First-principles data

- intermetallic PtAu (space group Imma, No. 74): PET-OMAD-S (machine-learned potential) energy relative to the R-3m order 19.89 meV/atom
- Hg6S5Te (space group P3m1, No. 156): Stillinger-Weber (force field) bulk modulus 63 GPa
- ordered Ga0.5Al0.5P (space group P3m1, No. 156): PW91 volume 21.0 Å³ per atom
- strontium hafnium titanium oxide Sr2HfTiO6 (space group Amm2, No. 38): WC (remark: doubtful) hole mass (harmonic mean over directions) 1.320 m_e
- Ruddlesden-Popper strontium orthotitanate: SevenNet-0 (machine-learned potential) volume 14.0 Å³ per atom; vs measured: volume 13.58 Å³/atom (diffraction)
- antiperovskite Sc3InN, -4.5% biaxial strain in the (001) plane: PET-MAD-S 1.6 (machine-learned potential) lowest optical phonon at the zone centre (negative if imaginary) 160.8 cm⁻¹
- HfSiC2 (space group P63mc, No. 186): PET-MAD-S 1.6+D3(BJ) (machine-learned potential) lowest optical phonon at the zone centre (negative if imaginary) 63.03 cm⁻¹
- Th2BiO2I (space group P4mm, No. 99): r2SCAN (remark: doubtful: it relaxed to a cell whose proportions differ from the given one's by over 8%) calculated band gap 0.23 eV
- cadmium sulfide (space group P63/mmc, No. 194): PBEsol formation energy -0.49 eV per atom; vs measured: CdS (α, wurtzite, P63mc): formation enthalpy -34.5 kcal/mol (298 K)
- hafnium tungsten oxide HfWO4 (space group P4/mmm, No. 123): WC density of states within about 0.2 eV of the Fermi level 0.684 states/eV per atom
- YGaAlN3 (space group Cm), +1.5% uniaxial strain along [001], other dimensions held: PBEsol calculated band gap 2.44 eV
- intermetallic PdInSn (space group P3m1, No. 156): PET-OMat-S (machine-learned potential) elastic constant C44 17.28 GPa, Poisson's ratio (Hill average) 0.343, longitudinal speed of sound in a polycrystal 3.325 km/s, transverse speed of sound in a polycrystal 1.625 km/s, elastic Debye temperature 193.4 K
- ScBN2 (space group P3m1, No. 156): r2SCAN (remark: doubtful) electron effective mass 0.97 electron masses
- Ge5Sn7 (space group P3m1): HSE06 (remark: doubtful: the k-points may have missed a band edge, or a crossing of bands) calculated band gap 0.38 eV
- tin titanium nitride SnTiN2 (space group Ima2, No. 46): PET-OMAD-S (machine-learned potential) lowest optical phonon at the zone centre (negative if imaginary) 85.02 cm⁻¹
- intermetallic AgAl (space group R-3m, No. 166), -1.2% biaxial strain in the (0001) plane: LDA density of states within about 0.2 eV of the Fermi level 0.302 states/eV per atom, mean Fermi velocity 9.996 10⁵ m/s, energy relative to the unstrained cell 2.909 meV/atom, mean in-plane stress, positive in tension -2.578 GPa
- yttrium scandate (space group P3m1, No. 156), at 4.5 GPa: GW (G0W0@PBE) calculated smallest direct gap 6.018 eV
- ilmenite-type manganese metagermanate (space group R-3, No. 148), +0.8% biaxial strain in the (0001) plane: PBE magnetic moment 0.00 μB per atom
- barium calcium rhenium hydride BaCaRe2H18 (space group P-3m1, No. 164): PBE volume 9.3 Å³ per atom
- W7Mo (space group C2/m), +2.4% biaxial strain in the (001) plane, other dimensions held: r2SCAN density of states within about 0.2 eV of the Fermi level 0.438 states/eV per atom, mean in-plane stress, positive in tension 15.41 GPa
- ordered Hf0.5Zr0.5Se2 (space group P21/m, No. 11): PBE calculated smallest direct gap 0.730 eV
- rhenium molybdenum sulfide ReMoS4, isolated sheet: PBE ionization energy 4.69 eV
- VSnS4 (space group P3m1), +1% biaxial strain in the (0001) plane, other dimensions held: PBE+D3(BJ) mean distance to the nearest neighbour 2.478 Å, shortest distance from V to its first shell of neighbours 2.414 Å, longest distance from V to its first shell of neighbours 2.419 Å
- intermetallic Au2Cu (space group P-3m1, No. 164), +1.5% biaxial strain in the (0001) plane, other dimensions held: PBE (remark: doubtful) mean in-plane stress, positive in tension 4.063 GPa